Calculated properties

r2SCAN predicts that TiSi2 (space group Fddd) has a B0 of 151 GPa. In the lab, it shows a bulk modulus of 148.9 GPa (single crystal, Hill average of Nakamura's measured elastic constants).
r2SCAN gives hexagonal tantalum disilicide (TaSi2) (space group P6_222) a B0 of 196 GPa. Measurements on TaSi2 (P6222) find a bulk modulus of 192.5 GPa (295 K, resonant ultrasound spectroscopy).
r2SCAN predicts that hexagonal titanium (Ti) (space group P6_3/mmc) has a B0 of 117 GPa. In experiments on Ti (hcp, P63/mmc), the bulk modulus is 108 GPa.
r2SCAN predicts that tetragonal tungsten silicide (WSi2) (space group I4/mmm) has a B0 of 234 GPa. In the lab, it shows a bulk modulus of 222 GPa.
r2SCAN predicts that cubic nickel monoaluminide (NiAl) (space group Pm-3m) has a B0 of 176 GPa. Measurements on NiAl (Pm-3m) find a bulk modulus of 158 GPa.